Relaxed structures from a DFT study of AlN (P63mc) with S on 2.78% of the N sites (1.3×10²¹ cm⁻³); periodic array of neutral dopants, at the undoped r2SCAN lattice

They can include metastable forms, forms that only their symmetry keeps from distorting, and reference structures, such as a clean host or a free molecule. Many lattices were held, and may come from another functional.

A doped cell (36 Al, 35 N and 1 S atoms, net moment 0.9 μB), relaxed in r2SCAN on the undoped crystal's lattice:
72
Lattice="4.6606 -8.0724 0 -9.3212 0 0 0 0 -9.9581" pbc="T T T"
Al 0 -3.588 -9.943
S -4.661 -6.279 -8.055
N -1.514 -6.264 -8.066
N 1.514 -6.264 -8.066
N -6.246 -3.561 -8.066
N -3.075 -3.561 -8.066
N -7.76 -0.938 -8.066
N -4.661 -0.897 -8.087
N -1.561 -0.938 -8.066
N 0 -3.588 -8.047
Al -1.548 -4.482 -7.468
Al 1.548 -4.482 -7.468
Al 0 -1.8 -7.468
Al 0 -7.199 -7.447
Al -6.194 -1.782 -7.447
Al -3.127 -1.782 -7.447
Al -2.837 -7.332 -7.339
Al 2.837 -7.332 -7.339
Al -4.661 -4.172 -7.339
N -1.555 -4.486 -5.566
N 1.555 -4.486 -5.566
N 0 -1.792 -5.566
N -3.09 -7.185 -5.492
N 0 -7.172 -5.539
N 3.09 -7.185 -5.492
N -4.661 -4.465 -5.492
N -6.217 -1.796 -5.539
N -3.104 -1.796 -5.539
Al -4.661 -6.279 -4.953
Al 0 -3.588 -4.981
Al -4.661 -0.897 -4.961
Al -1.535 -6.266 -4.946
Al 1.535 -6.266 -4.946
Al -6.234 -3.578 -4.946
Al -3.087 -3.578 -4.946
Al -7.769 -0.919 -4.946
Al -1.552 -0.919 -4.946
N -1.541 -6.268 -3.068
N 1.541 -6.268 -3.068
N -6.23 -3.582 -3.068
N -3.091 -3.582 -3.068
N 0 -3.588 -3.083
N -7.771 -0.913 -3.068
N -4.661 -0.897 -3.066
N -1.551 -0.913 -3.068
N -4.661 -6.279 -3.028
Al -3.075 -7.194 -2.524
Al 0 -7.175 -2.479
Al 3.075 -7.194 -2.524
Al -1.545 -4.48 -2.476
Al 1.545 -4.48 -2.476
Al -4.661 -4.448 -2.524
Al -6.214 -1.794 -2.479
Al -3.107 -1.794 -2.479
Al 0 -1.803 -2.476
N -3.076 -7.194 -0.637
N 0 -7.175 -0.593
N 3.076 -7.194 -0.637
N -1.55 -4.483 -0.587
N 1.55 -4.483 -0.587
N -4.661 -4.448 -0.637
N -6.215 -1.794 -0.593
N -3.107 -1.794 -0.593
N 0 -1.797 -0.587
Al -4.661 -6.279 -0.344
Al -1.547 -6.277 -0.003
Al 1.547 -6.277 -0.003
Al -6.219 -3.583 -0.003
Al -3.102 -3.583 -0.003
Al -7.766 -0.903 -0.003
Al -4.661 -0.897 -0.01
Al -1.555 -0.903 -0.003

A doped cell (36 Al, 35 N and 1 S atoms, net moment 1 μB), relaxed in r2SCAN on the undoped crystal's lattice:
72
Lattice="4.6606 -8.0724 0 -9.3212 0 0 0 0 -9.9581" pbc="T T T"
Al -1.538 -6.287 -9.938
Al -3.107 -3.57 -9.938
Al 0.005 -3.585 -9.943
S -4.731 -6.319 -8.054
N 1.519 -6.214 -8.118
N -6.228 -3.565 -8.058
N -1.515 -0.959 -8.118
N -7.755 -0.921 -8.058
N -4.724 -0.934 -8.101
N -1.494 -6.292 -8.035
N 0.006 -3.585 -8.049
N -3.089 -3.529 -8.035
Al -1.546 -4.481 -7.463
Al 1.55 -4.481 -7.473
Al -6.228 -1.802 -7.474
Al 0.001 -1.799 -7.473
Al -2.883 -7.293 -7.363
Al 0.089 -7.235 -7.432
Al -4.65 -4.232 -7.363
Al -3.113 -1.687 -7.432
Al 2.717 -7.401 -7.303
N -1.556 -4.486 -5.562
N 1.552 -4.489 -5.568
N -6.216 -1.795 -5.571
N -0.005 -1.794 -5.568
N -3.085 -7.186 -5.511
N -0.027 -7.169 -5.52
N 3.104 -7.178 -5.459
N -4.659 -4.46 -5.51
N -3.115 -1.821 -5.52
Al -4.656 -6.276 -4.962
Al -6.235 -3.581 -4.961
Al -0.004 -3.59 -4.98
Al -7.772 -0.919 -4.961
Al -4.658 -0.896 -4.965
Al -1.542 -6.26 -4.94
Al 1.529 -6.276 -4.948
Al -3.085 -3.588 -4.94
Al -1.563 -0.92 -4.948
N -1.547 -6.264 -3.059
N 1.534 -6.266 -3.069
N -6.226 -3.583 -3.082
N -3.091 -3.59 -3.059
N -0.005 -3.591 -3.08
N -7.769 -0.91 -3.082
N -4.666 -0.9 -3.069
N -1.552 -0.92 -3.069
N -4.651 -6.273 -3.039
Al -3.075 -7.192 -2.519
Al -0.005 -7.178 -2.482
Al 3.078 -7.193 -2.549
Al -1.549 -4.482 -2.456
Al 1.546 -4.477 -2.485
Al -4.659 -4.449 -2.519
Al -6.218 -1.796 -2.487
Al -3.111 -1.797 -2.482
Al 0.003 -1.804 -2.485
N 3.078 -7.192 -0.666
N -3.076 -7.191 -0.63
N -0.001 -7.18 -0.596
N -1.555 -4.485 -0.557
N 1.555 -4.473 -0.6
N -4.658 -4.45 -0.63
N -6.224 -1.8 -0.605
N -3.111 -1.792 -0.596
N 0.011 -1.799 -0.6
Al -4.666 -6.282 -0.338
Al 1.552 -6.27 -0.025
Al -6.217 -3.584 -0.006
Al -7.765 -0.901 -0.006
Al -4.673 -0.904 -0.015
Al -1.547 -0.902 -0.025
